DFT results

- W₃MoO₁₂ (Pmmm): DFT (LDA) (remark: doubtful: it includes the strain energy of another functional's geometry) E_form -2.41 eV per atom
- MnZn₂InN (P4/mmm), at the lattice parameters of MnCo₂InN: MS-B86bl D(E) averaged from about 0.2 eV below to about 0.2 eV above E_F 0.338 states/eV per atom, spin polarisation of the electronic states near the Fermi level -19.08 %, maximum site-projected spin moment 2.584 Bohr magnetons
- CdHfF₆ (P4/mmm), P4/mmm atomic arrangement with 33% mixed pairs: r²SCANh median optical transition energy 13.18 eV
- AuAs3O6 (P2/m): TM (remark: doubtful) m_h* (harmonic average over directions) 1.870 m_0
- MgGeAs₂ (I4̄2d), 2 GPa: DFT-HSE06 calculated min. direct gap 1.743 eV, m_h* (harmonic average over directions) 0.214 m_0
- SrRuO₃ (P6₃mc), 20 GPa: MACE-MPA-0 (machine-learned potential) cell volume per atom 11.8 Å³ per atom [experiment: SrRuO3 (Pnma) at ambient pressure: volume = 12.08 Å³/atom (diffraction)]
- Mg₅Zn (Amm2): PET-OMAD-S (machine-learned potential) incompressibility 39 GPa
- CuSbS₂ (R3m): MACE-MPA-0 (machine-learned potential) elastic modulus C11 -83.24 GPa, elastic modulus C12 202.7 GPa, elastic modulus C13 29.60 GPa, elastic modulus C33 46.14 GPa, elastic modulus C44 4.47 GPa
- Ta₂V₂HfCr₇Mo₄ (I4̄2m): DFT-r2SCAN D(E) averaged from about 0.4 eV below to about 0.4 eV above E_F 0.758 states/eV per atom
- RuO₄ (C2/c), (100) biaxial strain, ε = -3%: r²SCAN+D3(BJ) strain-induced change in total energy 4.276 meV/atom, direction-averaged in-plane stress σ_ip (positive for tension) -1.352 GPa
- CdSiO3 (P21/c): DFT-r2SCAN calculated energy band gap 3.32 eV [experiment: band gap = 5.1 eV (powder, 10 K, synchrotron UV-VUV luminescence excitation edge)]
- C₂₀H₁₀N₂ (P1̄): rVV10 electron effective mass m* 3.04 m_0
- HfWO₄ (P4/nmm): PET-OMat-S (machine-learned potential) cell volume per atom 10.8 Å³ per atom
- In₂Ga₃Al₃As₈ (P3m1), P3m1 atomic arrangement with 40% mixed pairs: DFT-HSE06 calculated min. direct gap 0.999 eV, ΔE relative to the P3m1 ordered structure (20% unlike pairs) -0.065 meV/atom
- NaLi₂Ba₃SbBi₂ (Imm2): vdW-DF electron effective mass m* 0.27 m_0
- Y₃RhAgPdGa₃ (P6̄), -0.75% strain applied along the [112̄0] axis: WC D(E) averaged from about 0.2 eV below to about 0.2 eV above E_F 0.812 states/eV per atom
- CuPt-ordered In2AsSb (R3m): DFT-r2SCAN cell length a 4.480 angstrom, lattice parameter c 21.98 angstrom, D_calc 5.558 g cm⁻³, mean nearest-neighbor separation 2.697 angstrom
- KNaSr2Cl6 (R3): PBEsol+D3(BJ) (remark: doubtful) m_h* (harmonic average over directions) 1.924 m_0
- Sr₂UCu₂S₅ (C2/m), under uniaxial strain of +3% in the [001] direction, other dimensions fixed: DFT-r2SCAN maximum site-projected spin moment 2.097 Bohr magnetons
- CuInGa₄Se₈ (P4̄2m): PET-OMAD-S (machine-learned potential) VRH shear modulus G 22.65 GPa, E_VRH 57.18 GPa, elastic modulus C11 61.36 GPa, elastic modulus C12 38.81 GPa, elastic modulus C13 27.07 GPa, elastic modulus C33 55.38 GPa
- Ni₈Al₂P (Immm): DFT-r2SCAN D(E) averaged from about 0.4 eV below to about 0.4 eV above E_F 0.693 states/eV per atom
- InGa₃Al₄As₈ (C2), 1.5 GPa: DFT-HSE06 calculated min. direct gap 1.743 eV, m_h* (harmonic average over directions) 0.209 m_0
- MgZn₃Hg₂Te₆ (C2), (001) biaxial strain, ε = +0.8%: optB88-vdW calculated energy band gap 0.63 eV
- Li₃MoO₃H₃ (R3): DFT-HSE06 E_form -1.23 eV per atom